Calculations on orthorhombic CaZn (Cmcm) with GGA-PBEsol yield a density of 3.47 g/cc and a density of states at the Fermi level of 0.81 per eV per atom. In experiments on it, the density is 3.23 g/cm³ (CrB type, X-ray density, X-ray diffraction).

Calculations on Zr3Co (Cmcm) with r2SCAN meta-GGA yield a net magnetization of 0.00 Bohr magnetons per atom.

Calculations on Li3Pd4Pb (I4/mmm) with phonons alone in r2SCAN, at 300 K yield a mean free path of conduction electrons at room temperature with the r2SCAN meta-GGA of 22.8 nm.

With r2SCAN+D4, we obtain for tetragonal PtS (P4_2/m) a net magnetization of 0.00 Bohr magnetons per atom.

With r2SCAN with independent particles and HSE06's gap, at long wavelengths, we obtain for trigonal Na2HfF6 (P-31m) (gap: HSE06, wavelength: 589, thickness: 500) a zero-frequency IPA refractive index n(0) of 1.43 and a Δn(ω→0) in the IPA of 0.004.

Calculations on LaAgSi2 (Cmcm) with linear response in PBEsol yield an electron-phonon interaction constant λ of 0.26.

With r2SCAN meta-GGA, we obtain for KLaTiO4 (P4/nmm) an atomic volume of 14.2 Å^3/atom. Measurements on it find a volume of 14.20 Å³/atom (298 K, diffraction).

With r2SCAN meta-GGA, we obtain for cubic ordered Sr0.5Ca0.5Rh2 (F-43m) an E_form of -0.34 eV atom⁻¹.

With r2SCAN+rVV10, we obtain for monoclinic ordered TlI1.5Br0.5 (C2/m) a calculated band-gap energy of 1.47 eV.

Calculations on monoclinic KHTeO3 (P2_1) with r2SCAN meta-GGA yield a calculated band-gap energy of 3.52 eV.

With r2SCAN meta-GGA, we obtain for tetragonal Sr2ScO3Cl (I4mm) a net magnetization of 0.00 Bohr magnetons per atom.

Calculations on orthorhombic MgRuB (Fddd) with r2SCAN meta-GGA yield a density of 5.78 g/cc, an E_compound − E_competing phases of 23 meV per atom, an atomization energy per atom of 5.01 eV atom⁻¹ and a density of states at the Fermi level of 0.22 per eV per atom.

Calculations on cubic Li2AgIn (F-43m) with r2SCAN meta-GGA yield a r2SCAN logarithmically averaged phonon energy ħω_log of 12.1 meV, a r2SCAN London penetration depth λL in the clean limit of 31 nm, a r2SCAN superconducting coherence length in the clean limit of 4668 nm, a λep⟨(ħω)²⟩ with the r²SCAN functional of 173 meV² and a Bc(0 K) of 2 mT.

Calculations on Ba2CaLaSb3 (Pnma) with r2SCAN+rVV10 yield a net magnetization of 0.00 Bohr magnetons per atom.

With r2SCAN+rVV10, we obtain for rhombohedral AgMgInI6 (R3) a minimum directional electron effective mass of 1.43 m_0, a largest principal value of the conduction-band effective mass tensor of 10.44 m_0, an electron density-of-states effective mass of 6.47 m_0, a CB to CB+1 separation ΔE at the CBM k-point of 2.23 eV, a minimum CB to CB+1 separation ΔE_min around the CBM of 2.13 eV and a lowest hole effective mass in any crystal direction of 2.56 m_0.

Calculations on triclinic Ag2Mo2O7 (P-1) with r2SCAN with independent particles and HSE06's gap, at long wavelengths yield a Δn(ω→0) in the IPA of 0.096 and a zero-frequency IPA refractive index n(0) of 2.36.

With r2SCAN+rVV10, we obtain for tetragonal TlInTe2 (I4/mcm) a net magnetization of 0.00 Bohr magnetons per atom.

With r2SCAN meta-GGA, we obtain for antiperovskite Mn3RhN (Pm-3m) a transport spin polarization of 0.0 %, a lowest plasma frequency ωp along any direction of 3.30 eV, a maximum directional plasma frequency ωp,max of 3.30 eV, a resistivity × mean free path (ρλ) of 17.4 10⁻¹⁶ Ω m², a (ρλ)_min (best transport axis) of 17.4 10⁻¹⁶ Ω m² and a ρ0λ along the worst transport axis of 17.4 10⁻¹⁶ Ω m².

With r2SCAN+rVV10, we obtain for Bi2Te3-type In2Te3 (R-3m) a lowest plasma frequency ωp along any direction of 2.07 eV, a maximum directional plasma frequency ωp,max of 2.95 eV, an rms Fermi velocity of 5.61 10⁵ m/s, a resistivity × mean free path (ρλ) of 52.2 10⁻¹⁶ Ω m², a (ρλ)_min (best transport axis) of 32.7 10⁻¹⁶ Ω m² and a ρ0λ along the worst transport axis of 74.3 10⁻¹⁶ Ω m².

With r2SCAN meta-GGA, we obtain for trigonal C2H (P-3m1) an absorption length at 30.4 nm (TDDFT) of 28.2 nm, an absorption length at 58.4 nm (TDDFT) of 6.1 nm, a 30.4 nm reflectivity calculated with time-dependent DFT of 1.96 % and a 58.4 nm reflectivity calculated with time-dependent DFT of 26.5 %.

With r2SCAN meta-GGA, we obtain for tetragonal Ag44O15 (P-42m) a density of 8.13 g/cc, an E_compound − E_competing phases of 27 meV per atom and an atomization energy per atom of 2.96 eV atom⁻¹.

Calculations on YBiWO6 (C2) with HSE06 hybrid DFT yield a calculated band-gap energy of 3.37 eV. Measurements on YBiWO6 (phase not stated) find a band gap of 2.71 eV.

With r2SCAN meta-GGA, we obtain for YZn2Ga6P8 (R-3m) an E_form of -0.59 eV atom⁻¹.

Calculations on tetragonal LiAl2SbSe2 (I-4m2) with r2SCAN+rVV10 yield an atomic volume of 24.9 Å^3/atom.